clinoenstatite-type magnesium metagermanate, uniaxially strained by +4.5% along [001] by HSE06@PBE => calculated minimum direct band gap 4.252 eV; vs observed: unstrained MgGeO3 (Pbca): optical gap = 5.68 eV (polycrystal, 295 K, diffuse reflectance)
Bi4O4TeSe [Cmmm, #65], uniaxially strained by +1% along [010] by DFT (PBE) => calculated minimum direct band gap 0.913 eV
Na5LiS6 [Amm2, #38], +1.6% isotropic strain within the (010) plane by r2SCAN meta-GGA => calculated minimum direct band gap 1.962 eV
PbCdS2 [Cm, #8], uniaxially strained by -2.25% along [001] by DFT (PBEsol) => calculated minimum direct band gap 1.358 eV
LuGaAl2O6 [Cm, #8] by PBEsol+U => calculated minimum direct band gap 3.222 eV
Zr2N2O [P21/m, #11], +3% isotropic strain within the (001) plane by PBE0@PBE => calculated minimum direct band gap 3.341 eV
ordered Mo0.5W0.5O3 [P4mm, #99] by DFT (PBEsol) => calculated minimum direct band gap 0.165 eV
ordered In0.5Al0.5BP2 [Amm2, #38], uniaxially strained by +2% along [001] by r2SCAN meta-GGA => calculated minimum direct band gap 0.738 eV